Computed values

Task: estimate the vdW-DF-cx result for Li₃GaTe₄ [I-42m, #121].
Answer: theoretical electronic band gap 0.00 eV

Experiment gives BAs (F-43m) a band gap of 1.82 eV (cubic (zinc blende), single crystal, 300 K, UV-visible absorption).
Q: What does GW (G0W0 from PBE) give for zinc blende BAs?
A: The theoretical electronic band gap is 1.85 eV.

As measured, LiNbO3 (R3c) has a band gap of 4.0 eV (approximate value).
Q: What does HSE06 give for paraelectric LiNbO₃?
A: The theoretical electronic band gap is 3.98 eV.

Q: What does MS0 give for NiRu₇ [Fm-3m, #225]?
A: The theoretical electronic band gap is 0.00 eV.

Q: What does HSE06 give for SnGe₆Se₃S₂Te₂ [Imm2, #44] (at 4 GPa)?
A: The theoretical electronic band gap is 0.00 eV.

Q: What does LDA give for Ag₃In₂ [P-3m1, #164]?
A: The theoretical electronic band gap is 0.00 eV.

As measured, Ba2In2O5 (Ima2) has an optical gap of 2.94 eV (at an unstated temperature, by diffuse reflectance spectroscopy, on a polycrystal).
Q: What does r2SCAN+D3(BJ) give for Ba2In2O5 [Ima2] (+1% uniaxial strain along [010])?
A: The theoretical electronic band gap is 1.40 eV.

Q: What does PBEsol give for FeAlO4 [P21/c] (remark: not the ground state)?
A: The theoretical electronic band gap is 0.00 eV.

Q: What does PBEsol0 give for GeCl₃ [R-3, #148] (at 4 GPa)?
A: The theoretical electronic band gap is 5.63 eV.

Q: What does HSE06 give for FePtNi₁₄ [Amm2, #38] (-2.25% biaxial strain in the (100) plane)?
A: The theoretical electronic band gap is 0.00 eV.

Task: estimate the HSE06 result for Ti2Ag [I4/mmm] (-0.75% uniaxial strain along [001]).
Answer: theoretical electronic band gap 0.00 eV

Q: What does HSE06+D3 give for Zr₂TiS₄Se₂ [P3m1, #156] (+3% uniaxial strain along [11-20], other dimensions held)?
A: The theoretical electronic band gap is 0.73 eV.